Computed values

Formula & Space group & System & Method & Average volume per atom [Å³/atom] & observed \\
\hline
TiPdAl5 & P4/mmm & - & DFT (PBEsol) & 16.2 & - \\
LiYS2 & #141 & - & r2SCAN meta-GGA & 20.6 & - \\
NiSi & P4/nmm & - & HSE06 hybrid DFT & 11.3 & NiSi (Pnma): volume = 12.15 Å³/atom (diffraction) \\
Au4In7Pd & #215 & - & PET-OMAD-S (machine-learned potential) & 22.4 & - \\
Sc2Se3 & Pnma & +4.5% biaxial strain in the (001) plane & SevenNet-0 (machine-learned potential) & 22.1 & - \\
Ba2Al3Si & #187 & - & DFT (PBEsol) & 28.6 & - \\
Ca2Ir & Fm-3m & - & HSE06 hybrid DFT & 27.2 & - \\
Ba2Se2S & #36 & - & DFT (PBEsol) & 30.3 & - \\
Hf2IrNi3 & #166 & - & PET-OMat-S (machine-learned potential) & 14.5 & - \\
C2F6S & #11 & under 4 GPa pressure & r2SCAN+D3(BJ) & 11.2 & - \\
Hf2ZrN2 & #160 & - & DFT (PBEsol) & 13.8 & - \\
HfSi3C4 & #160 & - & r2SCAN meta-GGA & 11.7 & - \\
Ti6CuRu2Zn3 & #65 & - & DFT (PBEsol) & 14.5 & - \\
TlLaF4 & #123 & - & r2SCAN meta-GGA & 18.3 & - \\
ordered InP0.8Sb0.2 & #82 & - & DFT (PBEsol) & 27.0 & - \\
Rb2TaCl3F & #71 & - & r2SCAN meta-GGA & 24.9 & - \\
Hf3TiC2N2 & #99 & - & r2SCAN meta-GGA & 11.6 & - \\
ZrSiCSn & P3m1 & - & HSE06 hybrid DFT & 19.0 & - \\
Pd2Si3 & #194 & - & DFT-LDA & 15.4 & - \\
MoCu6Al & P4/mmm & - & HISS & 12.7 & - \\
PbGe2Si5 & #160 & - & SevenNet-l3i5 (machine-learned potential) & 23.9 & - \\
Ba2AlNbO6 & #225 & - & r2SCAN meta-GGA & 12.7 & - \\
alpha-MgCl2 & R-3m & - & r2SCAN+D4 & 22.3 & volume = 21.88 Å³/atom (diffraction) \\
ZrGe & #63 & - & PET-OMat-S (machine-learned potential) & 19.1 & - \\
Cu4SiGeSe6 & #8 & - & PET-OMat-S (machine-learned potential) & 21.8 & - \\
Ga2Al3N3P2 & #160 & under 7.5 GPa pressure & HSE06 hybrid DFT & 13.5 & - \\
Hg4CdSe2Te3 & #44 & +1% isotropic strain within the (010) plane & HSE06 hybrid DFT & 33.2 & - \\
Sr4HfPbO8 & P2/m & - & DFT (PBEsol) & 15.0 & - \\
BeCd2Te3 & #156 & -2.4% isotropic strain within the (0001) plane & SevenNet-0+D3(BJ) (machine-learned potential) & 29.0 & - \\
ZnPd2Cu & #225 & +0.8% isotropic strain within the (110) plane & CHGNet 0.3.0 (machine-learned potential) & 14.2 & - \\
Ba2SrAg & P4mm & - & HSE06 hybrid DFT & 47.7 & - \\
2H-SiC & - & -1.5% isotropic strain within the (11-20) plane & r2SCAN+rVV10 & 10.0 & unstrained SiC (P63mc): volume = 10.34 Å³/atom (diffraction) \\